Calculated properties

Within PBEsol, Au2Th (#191) (P = 3 GPa) (remark: without LO-TO splitting) is found to have an ω_max(Γ) of 152 cm⁻¹.
willemite-II trisilicon tetranitride was studied in rSCAN, where its V/N equals 10 A^3/atom. Experiment gives Si3N4 (P63/m) a volume of 10.40 Å³/atom (295 K, diffraction).
Sn2AuPd (#164) (under uniaxial strain of +2% in the [0001] direction, other dimensions fixed) was studied in LAK, where its density of states within about 0.2 eV of the Fermi energy equals 0.349 states/eV per atom, its average vF equals 9.704 10⁵ m/s, its energy relative to the unstrained structure equals 3.669 meV per atom and its applied uniaxial stress (σ > 0 for tension) equals 2.245 GPa.
Within LDA, InAl3La2 (#25) is found to have a density of states within about 0.2 eV of the Fermi energy of 0.537 states/eV per atom.
NiPdPt2Fe2 (#8) (under uniaxial strain of +2.4% in the [100] direction) was studied in PET-OMat-S (machine-learned potential), where its V/N equals 13 A^3/atom.
Within r²SCAN, an isolated sheet of molybdenum(IV) sulfide (uniaxial Δa/a0 = +1%, with a the shortest lattice vector) is found to have a lowest zone-centre optic mode frequency (negative when imaginary) of 278.8 cm⁻¹.
Sn3Si5 (#15) (under uniaxial strain of -2.4% in the [100] direction) was studied in PET-OMat-S (machine-learned potential), where its V/N equals 25 A^3/atom.
SiGe (Cm) was studied in HSE06@PBE, where its calculated energy gap equals 1.0 eV. Experimentally, Si0.5Ge0.5 (alloy, amorphous) has an optical gap of 1.45 eV (film, hydrogenated a-Si,Ge:H, about 50 at.% Ge, glow discharge, Tauc plot).
Within MACE-MPA-0 (machine-learned potential), beta-tin(IV) nitride (P63 starting geometry) is found to have a V/N of 17 A^3/atom.
GaInPAs (#160) (biaxially strained by -1.5% in the (0001) plane) was studied in LDA, where its energy relative to the unstrained structure equals 5.001 meV per atom and its average of the two in-plane principal stresses (tension taken as positive) equals -2.268 GPa.
Within SCAN, V4GaS8 (F-43m) is found to have a calculated energy gap of 0.0 eV. As measured, it has a band gap of 0.26 eV (cubic lacunar spinel, single crystal, 300 K, infrared reflectivity).
ZrTi3Si2Ge2 (Pm) (-1.5% biaxial strain in the (001) plane, other dimensions held) was studied in PET-OMat-S (machine-learned potential), where its energy relative to the unstrained structure equals 7.612 meV per atom and its average of the two in-plane principal stresses (tension taken as positive) equals -5.144 GPa.
SnSiO4 (#14) (biaxially strained by -1.2% in the (001) plane) was studied in PET-OMAD-S (machine-learned potential), where its energy relative to the unstrained structure equals 3.651 meV per atom and its average of the two in-plane principal stresses (tension taken as positive) equals -5.027 GPa.
W2SSe3 (#156) (under uniaxial strain of -0.75% in the [1-100] direction) was studied in GFN1-xTB (tight binding), where its V/N equals 18 A^3/atom.
Pb2AlNbO6 (Pmm2) was studied in LDA, where its longest Al–neighbour distance in the first coordination sphere equals 2.004 Å.
ZrNb2TaSi8 (C222) (+3.6% biaxial strain in the (001) plane) was studied in r²SCAN, where its unit-cell parameter a equals 5.037 Å, its unit-cell parameter b equals 9.034 Å, its cell parameter along the c axis equals 8.354 Å, its theoretical density equals 5.964 g/cm^3, its avg. NN distance rNN equals 2.610 Å and its shortest Zr–neighbor distance in the first coordination shell equals 2.710 Å.
NiTaSi (#216) was studied in PBEsol, where its elastic tensor component C44 equals 80.58 GPa, its orientationally averaged unscreened plasma frequency equals 4.727 eV, its ρ × λ (directional average) equals 9.179 10⁻¹⁶ Ω m², its ν_VRH equals 0.328, its polycrystalline P-wave velocity equals 5.531 km/s and its polycrystalline shear wave velocity equals 2.800 km/s.
Within LDA, h-tungstic oxide (#191) is found to have a calculated lowest direct bandgap of 1.298 eV. In experiments on WO3 (P21/c), the smallest direct gap is 3.5 eV (direct optical gap, photoelectrochemical).
Within rVV10, Sn2SSe (#26) is found to have a shear modulus (VRH average) of 16.48 GPa, a polycrystalline Young's modulus (Hill) of 41.77 GPa and a ν_VRH of 0.268.
Within PET-OMat-S (machine-learned potential), 3C-carborundum (#216) is found to have a formation energy per atom of -0.3 eV/atom. When SiC (F-43m) is measured, the formation enthalpy is -65.3 kJ/mol (cubic, beta, 298.15 K).
Within PBEsol, Ru2Ge3 (#116) is found to have a formation energy per atom of -0.4 eV/atom.
SnZnTe2 (R-3m) was studied in RPBE, where its calculated energy gap equals 0.0 eV.
Within PBE, TaVC2 (#166) (under uniaxial strain of +2.25% in the [0001] direction) is found to have a density of states within about 0.2 eV of the Fermi energy of 0.421 states/eV per atom, an average vF of 4.765 10⁵ m/s, an energy relative to the unstrained structure of 7.522 meV per atom and an applied uniaxial stress (σ > 0 for tension) of 10.54 GPa.
Sb2AlNP2 (#156) was studied in MACE-MPA-0 (machine-learned potential) (remark: doubtful: it relaxed to a cell whose proportions differ from the given one's by over 8%), where its K0 equals 54 GPa.
table salt was studied in PBE (remark: without LO-TO splitting), where its ω_max(Γ) equals 152 cm⁻¹. In experiments on NaCl (Fm-3m), the highest zone-centre phonon is 164 cm⁻¹ (film, far-infrared transmission).
Within PBEsol, FeRuBi2O6 (#146) ((0001)-plane biaxial strain: +3%, cell clamped out of plane) is found to have a density of states within about 0.2 eV of the Fermi energy of 0.718 states/eV per atom, a maximum site-projected spin moment of 3.647 μB and an average of the two in-plane principal stresses (tension taken as positive) of 10.23 GPa.
VTiNb2Se8 (#12) (biaxially strained by +0.75% in the (001) plane) was studied in PBEsol, where its calculated energy gap equals 0.0 eV.
Sc3Co2Si3 (Cmcm) (at 5 GPa) was studied in PET-OMAD-S (machine-learned potential), where its V/N equals 15 A^3/atom.
Within PW91, RuPd (P4/mmm) (remark: doubtful: it includes the strain energy of another functional's geometry) is found to have a formation energy per atom of 0.3 eV/atom.
Within PET-OMat-S (machine-learned potential), TiGa2InSb4 (#25) is found to have a formation energy per atom of 0.0 eV/atom.
Within PBE, PbCoTm2Ge (#12) is found to have a V/N of 21 A^3/atom.
ScBiO4 (I-4) was studied in PBEsol, where its shear modulus (VRH average) equals 4.75 GPa, its polycrystalline Young's modulus (Hill) equals 12.03 GPa, its elastic tensor component C11 equals 19.42 GPa, its elastic tensor component C12 equals -1.21 GPa and its elastic tensor component C13 equals 6.19 GPa.